Computed values

| compound | space group | system | method | remark | result | experiment |
|---|---|---|---|---|---|---|
| Pt2Mo3 | #194 | - | SevenNet-0 (machine-learned potential) | without LO-TO splitting | highest phonon wavenumber at q = 0 (without LO–TO splitting) 241 cm⁻¹ | - |
| Mn2WGe | #123 | +2.25% biaxial strain in the (001) plane, other dimensions held | SCAN | - | electronic DOS in a window of about ±0.2 eV centered on the Fermi energy 0.288 states/eV per atom; mean carrier speed at the Fermi energy 4.243 10⁵ m/s; E_strain 23.59 meV per atom; avg. in-plane stress (+ = tension) 13.00 GPa | - |
| Co2Zr2HfSc2 | #1 | +2% uniaxial strain along [100] | DFT-r2SCAN | - | E_strain 2.549 meV per atom; applied uniaxial stress (σ > 0 for tension) 1.918 GPa | - |
| CoAgCuCa2O2S2 | #119 | - | OFR2 | - | electronic DOS in a window of about ±0.2 eV centered on the Fermi energy 0.395 states/eV per atom; spin polarization around the Fermi energy -82.85 %; maximum atom-resolved spin moment 1.266 Bohr magnetons | - |
| Al2TiO5 | Pnnm | +2% biaxial strain in the (010) plane | DFT-r2SCAN | doubtful | hole effective mass mh* harmonically averaged over directions 3.566 mₑ | - |
| Zn3Al3Si2TaO14 | #150 | - | DFT-r2SCAN | doubtful | hole effective mass mh* harmonically averaged over directions 5.686 mₑ | - |
| TaW2Ru | Fm-3m | - | OFR2 | - | electronic DOS in a window of about ±0.2 eV centered on the Fermi energy 0.836 states/eV per atom; mean carrier speed at the Fermi energy 3.779 10⁵ m/s | - |
| bcc Sn | Im-3m | - | HSE03 | - | electronic DOS in a window of about ±0.2 eV centered on the Fermi energy 0.532 states/eV per atom; mean carrier speed at the Fermi energy 16.29 10⁵ m/s | - |
| ordered Nb3As0.75P0.25 | #202 | - | SG4 | - | E_form -0.47 eV per atom | - |
| Cr2ZrTi2CN4 | Imm2 | - | MS-PBEl | doubtful: it includes the strain energy of another functional's geometry | E_form -1.04 eV per atom | - |
| Sc3Mg5 | #65 | - | DFT (LDA) | - | electronic DOS in a window of about ±0.2 eV centered on the Fermi energy 0.908 states/eV per atom | - |
| lanthanum(III) oxide | #62 | - | DD-RSH-CAM | - | calculated minimum direct band gap 4.936 eV | La2O3 (C-form, Ia-3): optical gap 5.6 eV (film, onset of strong absorption, UV absorption edge) |
| Ba3As2S8 | P-3m1 | -0.75% biaxial strain in the (0001) plane | PET-MAD-S 1.6+D3(BJ) (machine-learned potential) | - | average volume per atom 26.1 Å³/atom | - |
| Ir2LaGeSi | #107 | - | DFT-HSE06 | - | electronic DOS in a window of about ±0.2 eV centered on the Fermi energy 0.259 states/eV per atom | - |
| Al5Cu6Ti | #65 | - | SG4 | - | E_form -0.20 eV per atom | - |
| Fe3GeO4 | I-42m | - | OFR2 | not the ground state | electronic DOS in a window of about ±0.2 eV centered on the Fermi energy 0.478 states/eV per atom; spin polarization around the Fermi energy -100 %; maximum atom-resolved spin moment 3.629 Bohr magnetons | - |
| ordered Sr1.5Ca2.5NiS6 | #155 | - | DFT-PBEsol | - | hole effective mass mh* harmonically averaged over directions 0.643 mₑ | - |
| ordered Cd0.4Zn0.6Se0.2S0.2Te0.6 | #8 | Cm order with 67% unlike pairs | vdW-DF-C09 | - | calculated E_gap 0.21 eV | - |
| Be2SnPbAs4 | I-4 | - | PET-OMAD-S (machine-learned potential) | without LO-TO splitting | highest phonon wavenumber at q = 0 (without LO–TO splitting) 542 cm⁻¹ | - |
| Hf2ZrGe2 | P4/mbm | on the lattice of Hf2VGe2 | SG4 | - | electronic DOS in a window of about ±0.2 eV centered on the Fermi energy 0.707 states/eV per atom | - |
| In2Sr3Ge4 | #12 | - | PET-OMAD-S (machine-learned potential) | - | B0 43 GPa | - |
| AgPd3Sc2 | #99 | +2% biaxial strain in the (001) plane, other dimensions held | DFT-r2SCAN | - | average nearest-neighbour interatomic distance 2.822 Å; minimum first-shell distance around Pd 2.764 Å; longest Pd bond length in the first coordination shell 3.485 Å | - |
| xenon | #229 | at 1.5 GPa | MGGAC | - | calculated minimum direct band gap 8.255 eV | Xe (Fm-3m) at ambient pressure: band gap 9.3 eV (exciton series limit in absorption and reflection) |
| Pb3S2Te | #164 | P-3m1 order with 17% unlike pairs | DFT-PBEsol | - | average volume per atom 28.0 Å³/atom | - |